compound, space group, case, theory, remark, result, lab value
B20 CoSi, P213, "(001) surface, 13.2 Å film", r²SCAN, -, calculated bandgap energy 0.00 eV, -
Be2BiI, "P3m1, trigonal", -, GGA-PBEsol, -, length of lattice vector a 4.134 Å; cell parameter along the c axis 6.889 Å; density 5.765 g/cc; ⟨dNN⟩ 2.466 Å; closest atom–atom distance 2.408 Å, -
FePt2Ni, "Pmmm, orthorhombic", -, MACE-MPA-0 (machine-learned potential), without LO-TO splitting, top zone-centre optical mode 207 cm⁻¹, -
zinc-blende ZnS, "F-43m, cubic", "P replacing S, 1 in 16", PET-OMAD-S (machine-learned potential), -, substitutional energy 2.09 eV, -
zinc metastannate (100), "C2/m, monoclinic", 12.6 Å film, HSE06@PBE, -, calculated minimum vertical band gap 2.260 eV, "bulk ZnSnO3 (R-3): optical gap = 3.7 eV (at an unstated temperature, by optical absorption)"
CdI2-type hafnium diselenide, -, "isolated sheet, 4 layers", LAK, -, EA 4.95 eV, -
Al4In4Sb5As3, "P3m1, trigonal", "Hg replacing In (site 1 of 4), 25% Hg", GGA-PBE, -, length of lattice vector a 4.368 Å; cell parameter along the c axis 29.52 Å; average distance from the dopant site to its 4 nearest neighbors 2.715 Å; volume change per atom -0.647 %, -
Ga4TeSe2S, "P3m1, trigonal", -, HSE03, -, calculated maximum bandgap in the neighbourhood of the Fermi energy 1.176 eV; calculated occupied-unoccupied gap 1.176 eV, -
zinc-blende SiSn, -, -, HSE06@PBE, -, calculated bandgap energy 0.92 eV, -
orthorhombic NiGe, Pnma, "(001) surface, 11.5 Å film", r²SCAN, -, work function 4.53 eV, -
LaCu3Pt2, "P6/mmm, hexagonal", -, GGA-PBE, doubtful: it includes the strain energy of another functional's geometry, LaCu5–LaPt5 mixing energy (P6/mmm endmembers as reference) -132.9 meV/atom, -
CoNiSi4, "Pmmn, orthorhombic", "neutral Co-site vacancy, 24-atom cell", GGA-PBEsol, -, DOS within ~0.4 eV of EF 0.229 states/eV per atom, -
zinc-blende SiGe, -, "neutral H interstitial defect, 54-atom cell", GGA-PBE, doubtful, calculated maximum bandgap in the neighbourhood of the Fermi energy 0.270 eV, "Si0.5Ge0.5 (alloy, amorphous): optical gap = 1.45 eV (film, hydrogenated a-Si,Ge:H, about 50 at.% Ge, glow discharge, Tauc plot)"
SnSi3Ge4, "P-43m, cubic", -, DFT-LDA, doubtful: it includes the strain energy of another functional's geometry, SiGe–SnGe mixing energy (F-43m endmembers as reference) 32.63 meV/atom, -
NbMoS4, -, isolated sheet, GGA-PBEsol, -, length of lattice vector a 3.233 Å; lattice constant b 5.604 Å; out-of-plane distance between the outermost atoms 3.117 Å, -
ZrSiC2 (11-20), "R3m, rhombohedral", 9.9 Å film, DFT-LDA, doubtful: it includes the strain energy of another functional's geometry, E_surf 1.47 J m-2, -